Computed values

Compound	Space group	System	experimental value	Theory	Remark	Result
tetragonal GeSi3	I-42d	+3% uniaxial strain along [100], other dimensions held	Si0.75Ge0.25 (diamond-type random alloy, Fd-3m): highest zone-centre phonon = 502 cm⁻¹ (film, 300 K, Raman scattering)	HSE06	without LO-TO splitting	ω_max(Γ) 492 cm-1
rhombohedral WMo2Hf3N6	R32	-	-	BEEF-vdW	doubtful: the cell and its end members may not have kept one structure	excess enthalpy over a mechanical mixture of P-6m2 HfWN2 and P-6m2 HfMoN2 -7.058 meV atom⁻¹
cubic SnP	-	-	-	r²SCAN	doubtful	DOS within ~0.4 eV of EF 0.332 states/eV per atom
orthorhombic In3B2P3As2	Imm2	-	-	MACE-MPA-0 (machine-learned potential)	-	θD from the mean sound velocity 276.9 K
monoclinic NbBiO4	C2/c	-	NbBiO4 (P-1): optical gap = 3.36 eV (at an unstated temperature, by diffuse reflectance, on a polycrystal)	LC-ωPBE	-	computed Eg (direct) 8.959 eV; Voigt–Reuss–Hill shear modulus 48.19 GPa; Hill-averaged Young's modulus 131.1 GPa; Poisson's ratio (Hill) 0.360; longitudinal wave velocity of the polycrystalline aggregate 5.310 km/s; polycrystalline transverse sound velocity 2.481 km/s
trigonal GeSi5C5Sn	P3m1	+0.8% biaxial strain in the (0001) plane	-	PBEsol+D3(BJ)	-	DOS within ~0.4 eV of EF 0.111 states/eV per atom
triclinic MoN2F4	P-1	-0.8% uniaxial strain along [100]	-	rVV10	-	lowest ω_opt(Γ) (< 0 if imaginary) 29.72 cm-1
triclinic CaBa2B2Se4O2	P-1	-	-	PBEsol	-	θD from the mean sound velocity 237.3 K
monoclinic ZnCd3Se3Te	Pm	-	-	Stillinger-Weber (force field)	-	cell volume per atom 27.9 Å³ per atom
tetragonal Li3NaS2	P-4m2	-	-	HSE06	-	computed E_gap 4.48 eV
rhombohedral InSbGeTe4	R3m	+1% biaxial strain in the (0001) plane	-	r2SCAN+rVV10	-	cell volume per atom 30.6 Å³ per atom
Hf2ZnN	R-3m	+1.2% biaxial strain in the (0001) plane	-	r²SCAN	-	cell volume per atom 15.6 Å³ per atom
tetragonal Ga6Ba	P4/mmm	-	-	r2SCAN+SOC	-	formation energy per atom -0.29 eV atom⁻¹
Ba2Sr2AsSbI2	P2/m	-	-	r²SCAN	-	formation energy per atom -1.72 eV atom⁻¹
tetragonal CuMoTi	P4/nmm	-	-	optPBE-vdW	-	formation energy per atom -0.16 eV atom⁻¹
orthorhombic BiNa2Cs	Pmmn	at 6 GPa	-	HSE06	doubtful: the result may have an error that comes from the set-up or the analysis	lowest ω_opt(Γ) (< 0 if imaginary) 81.14 cm-1
CuGa5O8	F-43m	-	-	PBEsol+D3(BJ)	-	formation energy per atom -1.78 eV atom⁻¹
tetragonal AlGa2Ir3	P4/mmm	-	-	MACE-MPA-0 (machine-learned potential)	-	bulk modulus B 251 GPa
zinc-blende MgSe	F-43m	+3% biaxial strain in the (001) plane	-	vdW-DF	-	cell volume per atom 28.7 Å³ per atom
cubic GaAlMn6N2	Fm-3m	-	-	r²SCAN	-	DOS within ~0.2 eV of EF 0.579 states/eV per atom; spin polarization P close to the Fermi level -53.22 %; maximum local spin moment 3.048 μB
rhombohedral RhLaF6	R-3	-	-	r²SCAN	-	bulk modulus B 17 GPa
KNaTl2Si2	P4mm	-	-	r²SCAN	-	density ρ 5.174 g cm⁻³; average nearest-neighbor distance 3.046 Å; a-axis length 4.657 Å; c-axis length 7.800 Å; mean Tl-site bond distance (CN = 4) 2.884 Å
alpha-PbO2	Pbcn	+1% uniaxial strain along [100], other dimensions held	-	vdW-DF3-opt2	-	strain energy 0.687 meV atom⁻¹; σ (uniaxial, tension positive) 1.764 GPa
tetragonal Zr2HfCN2	I4mm	-	-	PBEsol	-	in-plane ρ0 × λ (⊥ c) 8.616 10⁻¹⁶ Ω m²; ρλ along the c-axis 17.61 10⁻¹⁶ Ω m²; Poisson's ratio (Hill) 0.220; longitudinal wave velocity of the polycrystalline aggregate 7.371 km/s; polycrystalline transverse sound velocity 4.415 km/s; θD from the mean sound velocity 635.7 K
CoPtO2 delafossite	-	-1.5% biaxial strain in the (10-10) plane	-	r2SCAN+SOC	doubtful: the average over energy may be far from the value at the Fermi level itself, and can even change the other way	DOS within ~0.2 eV of EF 0.095 states/eV per atom
hexagonal Mn3Si	P63/mmc	-	-	PBEsol	not the ground state	lowest ω_opt(Γ) (< 0 if imaginary) 144.1 cm-1
Mo6SiAs	Pm-3	-	-	r2SCAN-L	-	DOS within ~0.2 eV of EF 0.504 states/eV per atom
rhombohedral Zn7Se6Te	R3m	-	-	r²SCAN	-	lowest ω_opt(Γ) (< 0 if imaginary) 27.93 cm-1
hexagonal WTaS4	P-6m2	-	-	r2SCAN+D3(BJ)	-	lowest ω_opt(Γ) (< 0 if imaginary) 25.03 cm-1
hexagonal Al2PtRhTi2	P-6m2	-	-	rev-vdW-DF2	-	DOS within ~0.2 eV of EF 0.578 states/eV per atom
hexagonal-diamond Ge	-	+2% uniaxial strain along [1-100], other dimensions held	unstrained Ge (4-layer polytype, P63/mmc): highest zone-centre phonon = 299 cm⁻¹ (powder, Raman)	MACE-MPA-0 (machine-learned potential)	without LO-TO splitting	ω_max(Γ) 268 cm-1
monoclinic Y6AsPSe4	C2/m	-	-	LDA	-	DOS within ~0.4 eV of EF 0.418 states/eV per atom